Computed values

formula; symmetry; case; method; remark; result; measured
RbCaYTe3; Cmcm; -; MACE-MPA-0 (machine-learned potential); -; "arithmetic mean of the Voigt and Reuss shear moduli 7.44 GPa; E_VRH 19.07 GPa; highest zone-center phonon frequency of the computed cell 227.2 cm⁻¹; Poisson's ratio (Voigt–Reuss–Hill average) 0.281; longitudinal sound speed in the polycrystalline material 2.418 km/s; aggregate shear-wave velocity VS 1.335 km/s"; -
TaSeS; R3m; 2 + 2 superlattice; DFT-LDA; -; density of states N(E) averaged over approximately EF ± 0.4 eV 0.541 states/eV per atom; -
TaS2; -; ultrathin sheet, two layers, parallel, S over a hollow; DFT-LDA; -; "density of states N(E) averaged over approximately EF ± 0.2 eV 0.725 states/eV per atom; interlayer binding energy of the bilayer 0.353 J/m2"; -
GeSb2STe3; -; ultrathin sheet; MACE-MPA-0 (machine-learned potential); doubtful: it includes the strain energy of another functional's geometry; ΔEf -0.15 eV/atom; -
NiBr2; -; ultrathin sheet; DFT-LDA; -; electron affinity 5.47 eV; -
CoNiGe4; P4/mmm; -; PET-OMat-S (machine-learned potential); -; mean atomic volume 15.2 A^3/atom; -
Ru2IrCo; I4/mmm; -; DFT (PBE); -; ΔEf 0.07 eV/atom; -
ZrTiSiGe; P21; 2 + 2 superlattice; DFT (PBE); -; "mean bond length at the Si site for 9-fold coordination 2.678 Å; mean bond length at the Ge site for 9-fold coordination 2.721 Å"; -
PbCl2; -; sheet, two layers, turned 180°, Cl over Cl; HSE06@PBE; -; electron affinity 4.05 eV; -
AlGaN2; P3m1; 2 + 2 superlattice; PET-MAD-S 1.6 (machine-learned potential); -; mean atomic volume 10.9 A^3/atom; -
GaTe; -; ultrathin sheet, two layers, turned 180°, Te over Ga; DFT-LDA; -; IP 5.13 eV; -
CuAu-ordered Ga2AsP; -; 1 + 1 superlattice; PET-OMat-S+D3(BJ) (machine-learned potential); -; Debye characteristic temperature from elastic data 362.8 K; -
WO2; -; ultrathin sheet; DFT-LDA; doubtful: it includes the strain energy of another functional's geometry; ΔEf -2.28 eV/atom; -
HfNbCN; P3m1; -; DFT-LDA; -; ΔEf -1.32 eV/atom; -
InGaSSe; -; ultrathin sheet, two layers, turned 180°, Se over In; r2SCAN meta-GGA; doubtful; IP 6.47 eV; -
CoPtNi4Cu2; P3m1; 2 + 2 superlattice; DFT (PBE); -; "density of states N(E) averaged over approximately EF ± 0.4 eV 1.188 states/eV per atom; spin polarisation in the vicinity of the Fermi level -63.61 %; maximum site-projected spin moment 1.794 μB"; -
Fe4Sb2TeSe; P-6m2; 2 + 2 superlattice; r2SCAN meta-GGA; -; magnetic moment per atom 0.98 μB/atom; -
HCdOCl; P63mc; -; SevenNet-0 (machine-learned potential); -; ΔEf -1.16 eV/atom; formation enthalpy = -498 kJ/mol, or -1.29 eV/atom (powder, 298 K, observed value from the National Bureau of Standards thermochemical tables)
Y2Te2Se; -; ultrathin sheet, two layers, turned 180°, Te over Te; revPBE+D3(BJ)-ATM; -; computed bandgap 0.63 eV; -
LaLuGeI2; -; ultrathin sheet, two layers, turned 180°, I over Lu; PBE+D3(BJ); -; interlayer binding energy of the bilayer 0.252 J/m2; -
HfCl4; P2/c; -; PET-OMAD-S+D3(BJ) (machine-learned potential); -; ΔEf -1.93 eV/atom; formation enthalpy = -237 kcal/mol (298 K)
PtS2; -; ultrathin sheet, two layers, turned 180°, S over a deeper S; DFT-LDA; doubtful; electron affinity 4.98 eV; -
InGaAlAs2Sb; Pmm2; 1 + 1 superlattice; PET-OMat-S (machine-learned potential); -; "arithmetic mean of the Voigt and Reuss shear moduli 28.92 GPa; E_VRH 73.17 GPa"; -
PdRh; R-3m; 2 + 2 superlattice; DFT (PBE); -; density of states N(E) averaged over approximately EF ± 0.4 eV 1.529 states/eV per atom; -
Ni2SeS; R3m; 1 + 1 superlattice; r2SCAN meta-GGA; -; ΔEf -0.40 eV/atom; -
TaNbMo2As4; Pm; 1 + 1 superlattice; DFT (PBE); -; mean atomic volume 17.3 A^3/atom; -
CsLuSeS; P21/m; 2 + 2 superlattice; r2SCAN meta-GGA; -; "mean bond length at the S site for 3-fold coordination 2.731 Å; mean bond length at the Se site for 3-fold coordination 2.838 Å"; -
Cu4CoNiSn2; C2/m; 2 + 2 superlattice; DFT (PBEsol); doubtful; magnetic moment per atom 0.04 μB/atom; -
Pd2SnGe; Pmn21; -; LAK; -; density of states N(E) averaged over approximately EF ± 0.4 eV 0.250 states/eV per atom; -
NbS2; -; sheet, two layers, turned 180°, S over a hollow; DFT (PBE); -; electron work function 6.23 eV; -
GeSb2Se4; -; ultrathin sheet, two layers, parallel, Se over Sb; rev-vdW-DF2; doubtful; electron work function 4.71 eV; -
InS; -; ultrathin sheet, two layers, turned 180°, S over In; vdW-DF-cx; -; electron affinity 4.57 eV; -